Simulation summary

[r²SCAN+rVV10] GaS3Te2Y6 (C2/m): V/N = 24 Å3/atom
[r2SCAN] palladium indium selenide (Pd5InSe2) (I4/mmm): V/N = 19 Å3/atom
[r2SCAN] calcium palladium nitride (Ca3PdN) (Pm-3m): V/N = 22 Å3/atom
[HSEsol] Bi7LuO48V8Zn16 (P1): V/N = 13 Å3/atom
[r2SCAN] GdNi2Ga intermetallic (Pnma): V/N = 16 Å3/atom
[r²SCAN0] Ga2Si2O7 (P21/c): V/N = 11 Å3/atom
[PBEsol] La3Mg7Ir4 intermetallic (C2/m): V/N = 21 Å3/atom
[r²SCAN+rVV10] barium lead oxide (BaPbO3) (Pnma): V/N = 17 Å3/atom [expt.: BaPbO3 (C2/m): volume 15.47 Å³/atom (diffraction)]
[r2SCAN] Ag18N6O18PdSe5 (P3), non-spin-polarized: V/N = 15 Å3/atom
[r2SCAN] double perovskite Gd2IrMgO6: V/N = 12 Å3/atom
[r²SCAN+rVV10] O3PbTe (P21/m): V/N = 17 Å3/atom [expt.: O3PbTe (C2/c): volume 17.79 Å³/atom (diffraction)]
[r²SCAN+rVV10] palladium platinum telluride (PdPtTe3) (R-3m): V/N = 24 Å3/atom
[r2SCAN] strontium ruthenium boride (SrRu2B2) (Fddd): V/N = 15 Å3/atom
[r2SCAN] Ti4CoBi2 (I4/mcm): V/N = 19 Å3/atom
[r²SCAN+rVV10] gallium aluminum telluride (GaAlTe3) (Cc): V/N = 31 Å3/atom
[HSE06] M-YTaO4 (C2/c): V/N = 12 Å3/atom [expt.: YTaO4 (P2/c): volume 12.25 Å³/atom (diffraction)]
[r²SCAN+rVV10] lanthanum manganese antimonide (LaMnSb2) (P4/nmm): V/N = 26 Å3/atom
[r2SCAN] vanadium carbide (V3C) (Cmcm): V/N = 11 Å3/atom
[r2SCAN] silver indium gallium oxide (Ag2InGaO4) (P2/m): V/N = 13 Å3/atom
[r2SCAN] BaPt3Al5 (Cmcm): V/N = 19 Å3/atom
[r²SCAN+rVV10] titanium tin selenide (Ti4SnSe8) (R-3m): V/N = 24 Å3/atom
[r2SCAN] gallium chromium selenide (GaCr4Se8) (F-43m): V/N = 22 Å3/atom
[r2SCAN] calcium indium oxide (Ca7In3O2) (Cmmm): V/N = 24 Å3/atom
[r2SCAN] La2SiAs (Cmcm): V/N = 28 Å3/atom
[r2SCAN] BiCaLaO6Sr (Pc): V/N = 15 Å3/atom
[r²SCAN0] AgBiF4 (P4/mmm): V/N = 15 Å3/atom
[r2SCAN] HgZn3Te4 (I-42m): V/N = 30 Å3/atom
[r2SCAN] HfZrCN (R3m): V/N = 12 Å3/atom
[r²SCAN+rVV10] wurtzite CdTe (P63mc): V/N = 35 Å3/atom [expt.: CdTe (F-43m): volume 34.01 Å³/atom (diffraction)]
[r2SCAN] zincblende SZn: V/N = 20 Å3/atom [expt.: volume 20.51 Å³/atom (diffraction)]
[r2SCAN] UHfN2 (I41/amd): V/N = 13 Å3/atom
[r2SCAN] Al2CS (Pna21): V/N = 15 Å3/atom